Computed values

[vdW-DF3-opt1] cubic BaMg₃Se₄ in Pm-3m, #221: mean atomic volume = 26 Å^3/atom
[PET-OMat-S (machine-learned potential)] rhombohedral Ba₂LaRuO₆ in R-3, #148, uniaxial strain ε = +2% along [11-20] (remark: not the ground state): mean atomic volume = 16 Å^3/atom [experiment: unstrained Ba2LaRuO6 (P-1): volume 15.59 Å³/atom (diffraction)]
[PBEsol] body-centered cubic elemental tantalum, uniaxial strain ε = +2.4% along [111]: average distance an electron travels between collisions at 300 K = 3.393 nm
[PBEsol] trigonal Al₈P₄As₃Sb in P3m1, #156 (remark: doubtful: the gap is so narrow that the bands may be inverted): average electron effective mass = 0.38 m_e
[PBEsol] Ca2PdN2 in I4/mmm: E_form = -0.6 eV atom⁻¹
[r²SCAN] Na2HfZr3N6 in Cm (remark: doubtful): average electron effective mass = 0.73 m_e
[PBEsol on HSE06 bands+SOC] cubic CaAgSb in F-43m, #216: electron mobility averaged over all directions at 300 K = 126.8 cm² V⁻¹ s⁻¹, isotropically averaged hole mobility (T = 300 K) = 1012 cm² V⁻¹ s⁻¹ [experiment: CaAgSb (Pnma): hole mobility 173 cm²/(V s) (polycrystal, 6e+19 carriers per cm³, 322 K, Hall mobility, van der Pauw Hall effect)]
[HSE06] tetragonal Zr₂As in I4/mmm, #139, under 16 GPa pressure: calculated Eg = 0.0 eV